Simulation summary

1. KInHf2Se6 [Amm2]: DFT-PBE average volume per atom 29.2 Å^3/atom
2. CuPt7 [Fm-3m]: DFT-PBEsol average volume per atom 14.6 Å^3/atom [experiment: volume 14.77 Å³/atom (diffraction)]
3. SnGe [F-43m]: GFN1-xTB (tight binding) average volume per atom 28.3 Å^3/atom
4. scandium(III) oxide [R3m, no. 160], [1-100] axis strained uniaxially by +1%: DFT-PBEsol average volume per atom 12.1 Å^3/atom [experiment: unstrained Sc2O3 (Ia-3): volume 11.92 Å³/atom (diffraction)]
5. ordered Hg0.5Zn0.5Se [P3m1, no. 156], at p = 0.5 GPa: DFT-PBE average volume per atom 26.8 Å^3/atom
6. GaAl2N2Sb [P21]: DFT-PBE average volume per atom 15.3 Å^3/atom
7. barium metal [Fm-3m, no. 225]: SevenNet-l3i5 (machine-learned potential) average volume per atom 64.0 Å^3/atom [experiment: Ba (Im-3m): volume 62.50 Å³/atom (5 K, diffraction)]
8. TbCo9Si2 [I41/amd, no. 141]: DFT-PBE average volume per atom 12.2 Å^3/atom
9. Ga4Al2P3As3 [P3m1, no. 156], [11-20] axis strained uniaxially by -0.5%: DFT (r2SCAN) average volume per atom 21.5 Å^3/atom
10. ordered Ge1.5Sn1.5N4 [C2, no. 5]: PET-OMat-S (machine-learned potential) average volume per atom 13.5 Å^3/atom
11. Li4Ti5Mn3O16 [Cm, no. 8]: PBE+U average volume per atom 10.7 Å^3/atom
12. CsMoF3 [Pm-3m]: PET-OMat-S (machine-learned potential) average volume per atom 19.4 Å^3/atom
13. Sr2Zn3O5 [Immm], at 4 GPa: MACE-MPA-0 (machine-learned potential) average volume per atom 12.9 Å^3/atom
14. NbSiC2 [P3m1, no. 156], ordered P3m1 structure with 38% unlike-atom pairs: PET-OMAD-S (machine-learned potential) average volume per atom 12.2 Å^3/atom
15. ReMo3Se8 [Imm2]: r²SCAN+rVV10 average volume per atom 20.7 Å^3/atom
16. SnHgSe2 [P-6m2, no. 187]: rVV10 average volume per atom 35.7 Å^3/atom